Computed values

Compound & Symmetry & Case & experiment & Theory & Remark & Result \\
\hline
trigonal CdP2O6 & P-31m, #162 & - & - & PBEsol & - & theoretical E_g (direct) 4.570 eV \\
wurtzite AlN & P63mc, #186 & - & volume 10.43 Å³/atom (diffraction) & MEAM (force field) & - & mean atomic volume 10.4 A^3/atom \\
B3 ZnO & - & - & ZnO (zincite, P63mc): bulk modulus 139.4 GPa (polycrystal, 298 K, adiabatic, 99% dense, ultrasonic interferometry) & PBEsol & - & bulk modulus B 145 GPa \\
trigonal ZrNbN & P3m1, #156 & - & - & PBE & - & mean density of states in a window of roughly ±0.2 eV centred on E_F 0.329 states/eV per atom; average electron speed at the Fermi level 3.373 10⁵ m/s \\
TiAgGa2 & P3m1 & - & - & MACE-MPA-0 (machine-learned potential) & doubtful: the cell is unstable against strain in DFT & elastic constant C44 10.20 GPa; Poisson's ratio (Voigt–Reuss–Hill average) 0.406; v_L (polycrystal) 3.787 km/s; v_t (polycrystal) 1.503 km/s; Debye temperature from elastic constants 196.6 K \\
tetragonal Ta2RhAl5 & P4/mmm, #123 & - & - & PBE & - & mean atomic volume 16.0 A^3/atom \\
ceria (CeO2) & - & -1.5% isotropic strain within the (001) plane & - & r²SCAN & - & strain energy 8.566 meV/atom; mean in-plane normal stress in the tension-positive convention -6.358 GPa \\
cubic Mg2Si & Fm-3m, #225 & ε_[111] = -1.2%, uniaxial & unstrained Mg2Si (Fm-3m): volume 21.34 Å³/atom (diffraction) & PET-OMat-S (machine-learned potential) & - & mean atomic volume 21.3 A^3/atom \\
HfTiC2 & I41/amd & - & - & PET-OMAD-S (machine-learned potential) & - & G_VRH 157.9 GPa; polycrystalline Young's modulus (Hill) 392.1 GPa; elastic constant C11 527.1 GPa; elastic constant C12 112.1 GPa; elastic constant C13 115.9 GPa; elastic constant C33 536.4 GPa \\
trigonal HfTiCN & P3m1, #156 & - & - & PBEsol & - & E_form -0.84 eV/atom \\
ScNi2Ga & Fm-3m & - & - & PBEsol & - & mean density of states in a window of roughly ±0.2 eV centred on E_F 0.596 states/eV per atom; average electron speed at the Fermi level 4.737 10⁵ m/s; G_VRH 54.37 GPa; polycrystalline Young's modulus (Hill) 145.4 GPa; elastic constant C11 193.4 GPa; elastic constant C12 125.9 GPa \\
tetragonal Cs2HF & P4/mmm, #123 & - & - & PBEsol & - & density 4.259 g/cm3; average nearest-neighbor distance 3.031 angstrom; mean interatomic distance between fluorine and its 6 nearest neighbouring atoms 3.031 angstrom; mean interatomic distance between hydrogen and its 6 nearest neighbouring atoms 3.031 angstrom \\
trigonal BaAlSiH & P3m1, #156 & - & a = 4.309 Å (powder) & PBEsol & - & cell parameter a 4.300 angstrom; lattice constant c 5.082 angstrom; density 3.946 g/cm3; average nearest-neighbor distance 2.140 angstrom; shortest bond length from Si to its first coordination sphere 2.512 angstrom; longest Si bond length in the first coordination shell 2.512 angstrom \\
Na2Te & Fm-3m & +1.6% uniaxial strain along [110] & - & rev-vdW-DF2 & - & theoretical bandgap 1.98 eV \\
wurtzite CdS & P63mc, #186 & at p = 3 GPa & CdS (P63mc) at ambient pressure: C12 54 GPa, C13 47.3 GPa; CdS (hexagonal, P63mc) at ambient pressure: shear modulus 15 GPa (polycrystal, 293 K), Young's modulus 42 GPa (293 K, polycrystal average from single-crystal data); CdS (wurtzite, P63mc) at ambient pressure: C11 84.31 GPa (single crystal, 300 K, adiabatic), C33 93.7 GPa & PET-OMAD-S (machine-learned potential) & - & G_VRH 13.97 GPa; polycrystalline Young's modulus (Hill) 39.40 GPa; elastic constant C11 92.51 GPa; elastic constant C12 67.71 GPa; elastic constant C13 58.70 GPa; elastic constant C33 106.4 GPa \\
Si-I & - & at p = 3 GPa & Si (diamond cubic, Fd-3m) at ambient pressure: band gap 1.12 eV (300 K, absorptance spectroscopy with Tauc analysis) & LDA & - & theoretical bandgap 0.44 eV \\
cubic YB6 & Pm-3m, #221 & at p = 2.5 GPa & YB6 (CaB6-type cubic, Pm-3m) at ambient pressure: resistivity 28.4 μΩ cm (single crystal, 300 K, four-lead DC resistivity) & PBEsol & doubtful & electrical resistivity at 300 K 69.5 micro-ohm cm \\
cubic InTe & Fm-3m, #225 & -1% isotropic strain within the (111) plane & - & PBEsol & - & mean density of states in a window of roughly ±0.2 eV centred on E_F 0.445 states/eV per atom; average electron speed at the Fermi level 10.38 10⁵ m/s; orientationally averaged unscreened plasma frequency 6.909 eV; in-plane Drude plasma frequency 6.869 eV; Drude plasma energy ħω_p along the c axis 6.989 eV; mean ρ_0 × λ over crystal directions 11.60 10⁻¹⁶ Ω m² \\
cubic Li2PdGa & F-43m, #216 & - & - & PBEsol & - & mean density of states in a window of roughly ±0.2 eV centred on E_F 0.357 states/eV per atom; average electron speed at the Fermi level 8.648 10⁵ m/s; G_VRH 31.68 GPa; polycrystalline Young's modulus (Hill) 83.57 GPa; elastic constant C11 93.84 GPa; elastic constant C12 68.54 GPa \\
TaN & P63/mmc & - & - & PET-OMat-S (machine-learned potential) & - & wavenumber of the lowest-lying optical phonon at the Brillouin zone centre (negative if imaginary) 130.9 cm-1 \\
cubic LuS & Fm-3m, #225 & cell parameters taken from LaS & - & PBE & - & elastic constant C44 2.70 GPa; Poisson's ratio (Voigt–Reuss–Hill average) 0.379; v_L (polycrystal) 1.803 km/s; v_t (polycrystal) 0.797 km/s; Debye temperature from elastic constants 90.88 K \\
rhombohedral AuGaO2 & R-3m, #166 & - & - & PET-OMAD-S (machine-learned potential) & - & wavenumber of the lowest-lying optical phonon at the Brillouin zone centre (negative if imaginary) 99.70 cm-1 \\
tetragonal HfZr2N3 & I4/mmm, #139 & - & - & PBEsol & - & E_form -1.92 eV/atom \\
cubic ZnHg3Se4 & P-43m, #215 & - & - & PBE & - & ΔE_mix vs. F-43m ZnSe and F-43m HgSe 11.82 meV/atom \\